## Ba1 Cl8 Pb2 Tl1 (Pmmm)
r²SCAN+rVV10 results
volume: 28.9 Å³/atom

## Ag1 Ge1 Sn2 Te4 (P2/m)
r²SCAN+rVV10 results
volume: 27.9 Å³/atom

## Ni5 Si1 (Cm)
r2SCAN meta-GGA results
volume: 10.5 Å³/atom

## CuNiMnS4 (Imma)
r2SCAN meta-GGA results
volume: 16.1 Å³/atom

## ordered Mg1.5Zn4.5Cu (Immm)
r2SCAN meta-GGA results
volume: 15.3 Å³/atom

## ordered Cu4Se2.5S0.5 (F-43m)
r2SCAN meta-GGA results
volume: 18.3 Å³/atom

## Ag1 Ir4 La8 (C2/m)
r2SCAN meta-GGA results
volume: 31.1 Å³/atom

## In2 Sn3 Sr3 (Cmcm)
r2SCAN meta-GGA results
volume: 31.8 Å³/atom

## B1 Te2 Ti4 (I4/m)
r2SCAN meta-GGA results
volume: 17.8 Å³/atom

## Bi3 Ca2 In1 (C2/c)
r²SCAN+rVV10 results
volume: 30.0 Å³/atom

## As2 Cr1 Cu1 Sr1 (I-4m2)
r2SCAN meta-GGA results
volume: 20.5 Å³/atom

## Na3Y3MnS8 (R-3m)
r2SCAN meta-GGA results
volume: 23.1 Å³/atom

## Ag3 Pd12 Ti1 (P4/mmm)
r2SCAN meta-GGA results
volume: 15.3 Å³/atom

## CaInGa (C2/m)
r2SCAN meta-GGA results
volume: 24.1 Å³/atom

## FeRuAl2 (P2/m)
r2SCAN meta-GGA results
volume: 13.0 Å³/atom

## C2H18CoN2O12S2 (P-1)
r²SCAN+U+rVV10 results
volume: 8.3 Å³/atom
measured: volume 8.62 Å³/atom (293 K, diffraction)

## Cr1 S8 Ti3 (R-3m)
r²SCAN+rVV10 results
volume: 19.4 Å³/atom

## Co1 Ir2 Ni1 (Cm)
r2SCAN meta-GGA results
volume: 12.6 Å³/atom

## At3 Cd1 (C2)
r²SCAN+rVV10 results
volume: 43.9 Å³/atom

## Co1 Mn1 Na1 Se3 (P21/m)
r2SCAN meta-GGA results
volume: 22.6 Å³/atom

## Fr2 I6 Rb1 Sc1 (Fm-3m)
r²SCAN+rVV10 results
volume: 48.7 Å³/atom

## Mn1 O4 P1 Rb1 (P21)
r²SCAN+U results
volume: 16.0 Å³/atom

## Fe2Pt3Ag (P4/mmm)
r2SCAN meta-GGA results
volume: 14.7 Å³/atom

## SrCaPu2Te4 (P2/m)
r²SCAN+rVV10 results
volume: 33.1 Å³/atom